[rigid-ion Morse (force field)] GeSi3O8 in Immm, -3% uniaxial strain along [010]: V/N = 8.5 Å^3/atom
[DFT (PBEsol)] AuCd-type MoIr, -2% [010] uniaxial strain: V/N = 14.4 Å^3/atom [lab value: unstrained MoIr (Pmma): volume = 14.64 Å³/atom (diffraction)]
[DFT (PBE)] WSe3 in C2/m: V/N = 24.0 Å^3/atom
[DFT-LDA] ordered Cd₀.₅Zn₀.₅O in P3m1: V/N = 13.4 Å^3/atom
[DFT (PBEsol)] Ca₃HfZr₂O₉ in Cmmm: V/N = 13.7 Å^3/atom
[PBE+U] AgAuCoO₂ in C2/c: V/N = 17.2 Å^3/atom
[r2SCAN meta-GGA] InGaPAs in Pmm2: V/N = 24.2 Å^3/atom
[EAM (force field)] W3Mo3Co7 in R3m, +3% uniaxial strain along [0001]: V/N = 13.8 Å^3/atom
[DFT (PBEsol)] In₆P₅As in Cm, -2% [001] uniaxial strain: V/N = 25.5 Å^3/atom
[DFT (PBEsol)] ZnAuInO4 in R3m: V/N = 12.9 Å^3/atom
[PET-OMAD-S+D3(BJ) (machine-learned potential)] ordered GaTe₀.₅Se₀.₅ in P6̄m2, +1% [112̄0] uniaxial strain: V/N = 25.6 Å^3/atom
[PET-OMat-S (machine-learned potential)] Cd₃SnS₂Te₂ in P4/mmm: V/N = 26.2 Å^3/atom